First-principles data

Formula	Symmetry	System	Functional	V/N [Å³ per atom]	observed
HfTa3Nb2Au2	I4mm	-	PET-OMat-S (machine-learned potential)	19	-
Mg2Au3Sb	No. 164	-	r2SCAN+SOC	19	-
ScRuNiIn	F-43m	-	LDA	15	-
BaNiO3 (barium nickelate)	No. 186	+1.5% strain applied along the [11-20] axis	mBEEF	14	unstrained BaNiO3 (P63mc): volume 13.20 Å³/atom (diffraction)
Ca3NbSn2O9	No. 164	-	MACE-MPA-0 (machine-learned potential)	14	-
Au2CuSbS4	No. 121	-	HSE06	22	-
LaScO2	No. 166	at 12 GPa	HSE06	18	-
Mn2FeNi	No. 25	at 4 GPa	HSE06	10	-
B2 YIr	Pm-3m	-	r²SCAN	20	volume 19.65 Å³/atom (diffraction)
K2Se (potassium selenide)	No. 43	-	HSE06	36	K2Se (Fm-3m): volume 37.69 Å³/atom (diffraction)
SrCd2InSn	No. 42	-	r²SCAN	28	-
WMoIrAl	No. 47	-	r²SCAN	15	-
Ca2Rh3Zn	R-3m	-	PET-MAD-S 1.6 (machine-learned potential)	18	-
Rh3Zn	Pm-3m	-	LDA	13	-
ordered In0.6Al0.4As	No. 119	-	PBEsol	26	-
AuPSe4	No. 2	-	PET-OMat-S+D3(BJ) (machine-learned potential)	27	-